Computed values

Q: What does r²SCAN give for molybdenum chromium silicide (MoCrSi<sub>2</sub>) [#4] (ε<sub>biax</sub> = -0.8% in the (100) plane)?
A: The longest distance from Cr to its first shell of neighbours is 2.929 Å and the strain normal to the (100) plane is 0.535 %.

Task: estimate the GGA-PBE result for titanium tin oxide (TiSnO<sub>4</sub>) [#30] (ε = -2.4% along [010], all other strain components zero).
Answer: mean distance to the nearest neighbour 1.918 Å, shortest distance from O to its first shell of neighbours 1.848 Å and longest distance from O to its first shell of neighbours 2.204 Å

Task: estimate the MACE-MPA-0 (machine-learned potential) result for titanium silicide (TiSi) [#65] (ε = +2% along [010], all other strain components zero).
Answer: energy relative to the unstrained cell 1.795 meV/atom and uniaxial stress, positive in tension 1.987 GPa

Task: estimate the GGA-PBEsol result for Ca2Ni6P5 [I4/mmm] (+1.5% uniaxial strain along [001]).
Answer: lattice constant a 3.809 Å, lattice constant c 23.95 Å, density 5.613 g/cm³, mean distance to the nearest neighbour 2.355 Å, shortest distance from Ca to its first shell of neighbours 2.925 Å and longest distance from Ca to its first shell of neighbours 3.037 Å

Task: estimate the PET-OMat-S (machine-learned potential) result for Co<sub>5</sub>AuSn<sub>2</sub> intermetallic [#38] (remark: without LO-TO splitting).
Answer: highest zone-center phonon 235 cm⁻¹

Task: estimate the mBJ result for Al3 As2 P1 [#156].
Answer: computed smallest direct gap 2.943 eV

Q: What does vdW-DF-C09 give for CaCu5-type LaNi<sub>5</sub> (remark: doubtful: the smearing may have much effect on the result)?
A: The magnetic moment is 0.12 μB per atom.

Q: What does GGA-PBEsol give for ordered GaAs<sub>0.75</sub>Sb<sub>0.25</sub> [#160] (ε<sub>biax</sub> = -0.8% in the (0001) plane)?
A: The volume is 23.8 Å³ per atom.

Q: What does GGA-PBE give for TiV3O8 [Pmm2]?
A: The formation energy is -2.50 eV per atom.

Task: estimate the r²SCAN result for SnGeO4 [P321].
Answer: lattice constant a 5.368 Å, lattice constant c 9.858 Å, density 3.448 g/cm³, mean distance to the nearest neighbour 1.815 Å, shortest distance from O to its first shell of neighbours 1.721 Å and longest distance from O to its first shell of neighbours 1.942 Å

Task: estimate the GGA-PBE result for Mg8 S1 Se4 Te3 [#156].
Answer: volume 29.0 Å³ per atom

Task: estimate the revPBE+D3(BJ) result for Cd1 Se1 Te1 Zn1 [#160] (ε<sub>biax</sub> = +1.6% in the (0001) plane).
Answer: volume 28.5 Å³ per atom

Task: estimate the GGA-PBE result for double perovskite Ba<sub>2</sub>ScNbO<sub>6</sub> [#225].
Answer: lowest optical phonon at the zone centre (negative if imaginary) 102.8 cm⁻¹

Task: estimate the r²SCAN result for actinium zinc germanide (Ac<sub>2</sub>ZnGe) [#225].
Answer: density 8.301 g/cm³, mean distance to the nearest neighbour 3.376 Å, lattice constant a 7.796 Å and mean distance from the Ge site to its 8 nearest neighbours 3.376 Å

Task: estimate the EAM (force field) result for CoNi intermetallic [#123] (ε<sub>biax</sub> = -0.75% in the (001) plane).
Answer: energy relative to the unstrained cell 1.162 meV/atom and mean in-plane stress, positive in tension -2.225 GPa

Task: estimate the r²SCAN result for wurtzite MgO [#186].
Answer: volume 11.7 Å³ per atom
Experimentally, MgO (Fm-3m) has a volume of 9.34 Å³/atom (296 K, diffraction).

Q: What does GGA-PBEsol give for Ag3AuCu2Sn2 [Pm] (+1.5% biaxial strain in the (010) plane)?
A: The lattice constant a is 5.932 Å, the lattice constant b is 4.452 Å, the lattice constant c is 5.957 Å, the density is 10.71 g/cm³, the mean distance to the nearest neighbour is 2.751 Å and the shortest distance from Ag to its first shell of neighbours is 2.693 Å.

Q: What does PET-OMat-S (machine-learned potential) give for As1 Sb1 Sr3 [#221] (external pressure of 2 GPa)?
A: The volume is 37.7 Å³ per atom.

Task: estimate the PET-OMAD-S (machine-learned potential) result for InGa2N3 [Cm] (Cm order with 44% unlike pairs).
Answer: energy relative to the Cm order with 50% unlike pairs 19.58 meV/atom

Task: estimate the PBE+D3(BJ) result for palladium sulfide (PdS<sub>2</sub>) [#61].
Answer: lattice constant a 5.528 Å, lattice constant b 5.591 Å, lattice constant c 7.075 Å, density 5.181 g/cm³, mean distance to the nearest neighbour 2.172 Å and shortest distance from Pd to another atom 2.342 Å
As measured, it has a = 5.46, b = 5.541, c = 7.531 Å (powder, on the paper's own axes) and a density of 4.75 g/cm³.

Task: estimate the r²SCAN+rVV10 result for CoAl intermetallic [#166] ((0001) biaxial strain, ε<sub>∥</sub> = +1%, ε<sub>⊥</sub> = 0).
Answer: magnetic moment 0.85 μB per atom

Q: What does GGA-PBEsol give for lanthanum lutetium scandium oxide (La<sub>2</sub>LuScO<sub>6</sub>) [#6]?
A: The mean distance from the Sc site to its 7 nearest neighbours is 2.394 Å.

Q: What does r²SCAN give for Pb7 S6 Se1 [#12] (-1% axial strain in the [001] direction)?
A: The energy relative to the unstrained cell is 0.452 meV/atom and the uniaxial stress, positive in tension is -0.528 GPa.

Task: estimate the GGA-PBEsol result for InCuO [Cmme] (at 10 GPa).
Answer: density of states within about 0.2 eV of the Fermi level 0.166 states/eV per atom

Task: estimate the r²SCAN result for InAlO3 [Pm-3m].
Answer: bulk modulus 206 GPa

Q: What does GGA-PBEsol give for thallium nickel tin telluride (Tl<sub>2</sub>NiSnTe<sub>4</sub>) [#121]?
A: The density of states within about 0.2 eV of the Fermi level is 0.809 states/eV per atom, the spin polarisation near the Fermi level is -15.03 % and the largest spin moment on one atom is 0.292 μB.

Q: What does HSE06 give for Al1 As2 Ga4 In1 P4 [#8] (ε<sub>biax</sub> = -1% in the (100) plane)?
A: The computed smallest direct gap is 2.245 eV.

Q: What does GGA-PBE give for manganese vanadium oxide (MnVO<sub>3</sub>) [#148] (external pressure of 6 GPa)?
A: The change in volume is -3.754 %.

Task: estimate the GGA-PBEsol result for tin titanium carbide (SnTiC<sub>2</sub>) [#166] (ε<sub>biax</sub> = -1.2% in the (0001) plane).
Answer: lattice constant a 3.173 Å, lattice constant c 15.64 Å, density 6.960 g/cm³, mean distance to the nearest neighbour 2.224 Å, shortest distance from C to its first shell of neighbours 2.199 Å and longest distance from C to its first shell of neighbours 2.300 Å

Q: What does GLLB-SC give for HfZr3O8 [P-4m2] (+0.8% uniaxial strain along [110])?
A: The electron effective mass is 1.10 electron masses.

Task: estimate the GGA-PBE result for TiMo<sub>6</sub>Al intermetallic [#200].
Answer: volume 15.7 Å³ per atom

Task: estimate the GGA-PBEsol result for LaLuFe2O6 [R32].
Answer: formation energy -2.40 eV per atom